Computed values

Q: What does CHGNet 0.3.0 (machine-learned potential) give for Sn (tin) [Immm, no. 71] (at a pressure of 1 GPa)?
A: The volume is 27.4 Å³ per atom.
Experiment gives Sn (I41/amd) at ambient pressure a volume of 27.05 Å³/atom (diffraction).

Q: What does PET-MAD-S 1.6 (machine-learned potential) give for TaW2Ti [Pmmm, no. 47]?
A: The volume is 16.5 Å³ per atom.

Q: What does PET-OMat-S (machine-learned potential) give for NbVO4 [I4_1md, no. 109]?
A: The volume is 11.6 Å³ per atom.

Q: What does PBE give for RuPtGeSi [P2_1, no. 4] (-1.5% (010) biaxial strain)?
A: The volume is 14.2 Å³ per atom.

Task: estimate the PET-MAD-S 1.6+D3(BJ) (machine-learned potential) result for Cd2ZnCl6 [C2/m, no. 12].
Answer: volume 23.5 Å³ per atom

Task: estimate the PBE+D3(BJ) result for ZrCl3 (zirconium trichloride) [P6_3/mcm, no. 193] (+1% (11-20) biaxial strain).
Answer: volume 26.5 Å³ per atom
Experimentally, unstrained ZrCl3 (C2/m) has a volume of 40.84 Å³/atom (diffraction).

Task: estimate the SevenNet-0 (machine-learned potential) result for Cr3Ga [Pm-3n].
Answer: volume 12.1 Å³ per atom
When Cr3Ga (Pm-3n) is measured, the volume is 12.58 Å³/atom (diffraction).

Q: What does LDA give for B1 cadmium selenide?
A: The volume is 21.9 Å³ per atom.
In experiments on CdSe (P63mc), the volume is 28.05 Å³/atom (diffraction).

Q: What does MACE-MPA-0+D3(BJ) (machine-learned potential) give for La2YLuO6 [Pm, no. 6] (-1% uniaxial deformation along [001])?
A: The volume is 14.7 Å³ per atom.

Task: estimate the PBEsol+D3(BJ) result for MgZnO2 [R-3m, no. 166] (-2% uniaxial deformation along [0001]).
Answer: volume 9.2 Å³ per atom

Task: estimate the PBEsol result for Ba2SrTi3O9 [Cmmm, no. 65] (+1.5% (001) biaxial strain).
Answer: volume 12.6 Å³ per atom

Q: What does r2SCAN+rVV10 give for L10 AuCu [P4/mmm]?
A: The volume is 14.4 Å³ per atom.
In experiments on AuCu (P4/mmm), the volume is 14.39 Å³/atom (diffraction).

Q: What does SevenNet-l3i5 (machine-learned potential) give for ZnTe [R3m]?
A: The volume is 29.6 Å³ per atom.
In the lab, ZnTe (F-43m) shows a volume of 28.08 Å³/atom (diffraction).

Task: estimate the PBE result for Al2CO [P-6m2].
Answer: volume 10.7 Å³ per atom

Task: estimate the SevenNet-l3i5 (machine-learned potential) result for PbGe4 [I-4m2] (+3.6% biaxial strain in the (001) plane).
Answer: volume 28.2 Å³ per atom

Q: What does rigid-ion Morse (force field) give for Sn2GeSiO8 [Pm]?
A: The volume is 10.4 Å³ per atom.

Task: estimate the MACE-MPA-0 (machine-learned potential) result for Si4C3Ge [Cm, no. 8] (-4.5% uniaxial deformation along [100]).
Answer: volume 12.7 Å³ per atom

Q: What does PBEsol give for HfNiGe2 [Pmn21] (-1.2% uniaxial strain along [001])?
A: The volume is 15.5 Å³ per atom.

Q: What does PBEsol give for Fe2CoPdNi4 [Pmmm, no. 47]?
A: The volume is 11.2 Å³ per atom.

Q: What does PBE give for Ba2FeNbO6 (barium iron niobate) [Amm2, no. 38] (-1.6% (001) biaxial strain)?
A: The volume is 13.4 Å³ per atom.

Q: What does optB88-vdW give for TaMo2ReS8 [Imm2, no. 44]?
A: The volume is 18.4 Å³ per atom.

Q: What does PBEsol give for In3Ga2AsSb4 [R3m, no. 160] (-0.8% (0001) biaxial strain)?
A: The volume is 30.7 Å³ per atom.

Task: estimate the r2SCAN result for HfWO5 [Pmn21] (+1% biaxial strain in the (100) plane).
Answer: volume 14.4 Å³ per atom

Task: estimate the r2SCAN result for BaPd2P2 [P4/mmm, no. 123].
Answer: volume 20.9 Å³ per atom

Task: estimate the r2SCAN result for Ni4SiGe3 [Pm, no. 6].
Answer: volume 12.9 Å³ per atom

Task: estimate the PBEsol result for scheelite-type potassium perruthenate (+3% (110) biaxial strain).
Answer: volume 17.2 Å³ per atom
Experimentally, unstrained KRuO4 (I41/a) has a volume of 17.03 Å³/atom (diffraction).

Q: What does PET-MAD-S 1.6 (machine-learned potential) give for CdZnS2 [P-4m2, no. 115]?
A: The volume is 22.3 Å³ per atom.

Q: What does vdW-DF-cx give for BP (boron phosphide) [P6_3/mmc, no. 194]?
A: The volume is 15.7 Å³ per atom.
As measured, BP (F-43m) has a volume of 11.68 Å³/atom (diffraction).

Task: estimate the PBE result for MnP-type iron monophosphide.
Answer: volume 11.5 Å³ per atom
In experiments on it, the volume is 11.80 Å³/atom (diffraction).

Q: What does r2SCAN give for Hg2SeTe [P-4m2, no. 115]?
A: The volume is 32.6 Å³ per atom.

Task: estimate the PBE result for In2CoNiBi2 [R3m] (+1.5% uniaxial strain along [0001]).
Answer: volume 22.5 Å³ per atom

Task: estimate the PBEsol result for PtCoNi2Ge2Si2 [Pm, no. 6] (-1% (010) biaxial strain).
Answer: volume 13.0 Å³ per atom